Simulation summary

VO2(ClO2) (space group Cmc21); r²SCAN+rVV10; formation energy -1.3 eV atom⁻¹
silicon sesquioxide (space group R-3c); r²SCAN; formation energy -2.6 eV atom⁻¹
Mg(BH4)2 (space group I-4m2); r²SCAN; formation energy -0.3 eV atom⁻¹
chalcostibite CuSbS2 (space group Pnma); r²SCAN; formation energy -0.3 eV atom⁻¹; vs experimental value: formation enthalpy -127 kJ/mol (at 298 K, by electromotive force measurements)
Ca2HgGa (space group Fm-3m); r²SCAN; formation energy -0.5 eV atom⁻¹
AgNdSb<sub>2</sub> (space group P4/nmm); r²SCAN+rVV10; formation energy -0.8 eV atom⁻¹
thorium tritelluride (space group Cmcm); optB88-vdW; formation energy -1.0 eV atom⁻¹
lead orthosilicate (space group C2); r²SCAN; formation energy -2.0 eV atom⁻¹; vs experimental value: Pb2SiO4 (phase not stated): formation enthalpy -1309 kJ/mol (298.16 K, crystalline)
GeK<sub>2</sub>Te<sub>3</sub> (space group C2/m); r²SCAN+rVV10; formation energy -0.7 eV atom⁻¹
β-tin-type InSb (space group I-4m2); r²SCAN; formation energy 0.0 eV atom⁻¹; vs experimental value: InSb (F-43m): formation enthalpy -30.5 kJ/mol (298.15 K)
Cl<sub>3</sub>CsLi<sub>2</sub> (space group Imm2); r²SCAN; formation energy -2.1 eV atom⁻¹
Al<sub>2</sub>BaZn<sub>2</sub> (space group I4/mmm); r²SCAN; formation energy -0.3 eV atom⁻¹
Cu<sub>2</sub>HfSi<sub>2</sub> (space group I4/mmm); r²SCAN; formation energy -0.4 eV atom⁻¹
Ca<sub>5</sub>I<sub>12</sub>Na<sub>2</sub> (space group C2/m); r²SCAN; formation energy -1.8 eV atom⁻¹
Rb4K6Tl5Cl15 (space group Immm); r²SCAN+rVV10; formation energy -1.9 eV atom⁻¹
F<sub>6</sub>InRb<sub>2</sub>Y (space group Fm-3m); r²SCAN+rVV10; formation energy -3.3 eV atom⁻¹
Ge<sub>3</sub>Na<sub>3</sub>Ni (space group Cmcm); r²SCAN+rVV10; formation energy -0.2 eV atom⁻¹
AsH<sub>7</sub>Si<sub>7</sub> (space group Pm); r²SCAN+rVV10; formation energy 0.0 eV atom⁻¹
rhombohedral SbI3 (space group R-3); rev-vdW-DF2; formation energy -0.3 eV atom⁻¹; vs experimental value: formation enthalpy -100.4 kJ/mol (298 K)
Cd<sub>4</sub>CsP<sub>3</sub> (space group P4/mmm); r²SCAN; formation energy -0.3 eV atom⁻¹
Au<sub>2</sub>CaLi (space group Fm-3m); r²SCAN; formation energy -0.6 eV atom⁻¹
Li2Si(CN2)3 (space group P63/mcm); r²SCAN; formation energy -0.4 eV atom⁻¹
GaPS2Zn2 (space group Imm2, no. 44); r²SCAN+rVV10; formation energy -0.8 eV atom⁻¹
CuPb<sub>4</sub>Te<sub>5</sub>Tl (space group I-4); r²SCAN; formation energy -0.4 eV atom⁻¹